| compound | space group | system | functional | result | expt. |
|---|---|---|---|---|---|
| Zn2SnO4 | P4_322, No. 95 | - | r2SCAN | E_f -1.73 eV/atom | - |
| MnIrO4 | I4_1md, No. 109 | - | r2SCANh | theoretical minimum direct band gap 1.31 eV; volumetric mass density 8.74 g/cc; energy relative to competing phases 12 meV/atom | - |
| CuCdAlS3 | C222_1, No. 20 | - | r2SCAN+rVV10 | volumetric mass density 4.09 g/cc; energy relative to competing phases 19 meV/atom; E_coh per atom 3.96 eV/atom | - |
| PaTiTc2 | Fm-3m, No. 225 | (1 0 0) slab | r2SCAN | electron work function 3.49 eV | - |
| RbO2 | Immm, No. 71 | - | r2SCAN | volumetric mass density 3.31 g/cc; energy relative to competing phases -70 meV/atom; E_coh per atom 3.08 eV/atom | RbO2 (tetragonal, I4/mmm): density = 3 g/cm³ (298 K) |
| Ba4O3 | R-3m | - | r2SCAN+rVV10 | theoretical E_gap 0.00 eV | - |
| NbFeAl | Cmcm, No. 63 | - | r2SCAN | average volume per atom 14.6 Å³ per atom | - |
| monazite-type BiPO4 | P2_1/c, No. 14 | - | HSE06 | theoretical minimum direct band gap 5.42 eV | - |
| β-CuGaO2 | - | - | r2SCAN | average volume per atom 11.9 Å³ per atom | volume = 11.90 Å³/atom (293 K, diffraction) |
| TiNb2O7 | P1 | - | HSE06 | theoretical E_gap 3.63 eV | - |
| BaPtIn2 | Cmcm, No. 63 | (1 1 2) slab | r2SCAN | E_surf 0.66 J/m^2 | - |
| ScMnPt2 | Fm-3m, No. 225 | elements: metals | r2SCAN | lowest formation energy of an AB + BA antisite defect pair 0.23 eV | - |
| Tl3(CO3)F | P63/m | - | r2SCAN+rVV10 | E_f -1.40 eV/atom | - |
| GdFe4B | P6/mmm | - | r2SCAN | average volume per atom 13.2 Å³ per atom | - |
| GaSiO3 | P-31m, No. 162 | - | HSE06 | theoretical minimum direct band gap 5.52 eV | - |
| Zn5Se4S | R3m, No. 160 | - | HSE06 | theoretical E_gap 2.46 eV | ZnS0.2Se0.8 (P63mc): band gap = 2.84 eV (nanostructure, UV-vis absorption edge) |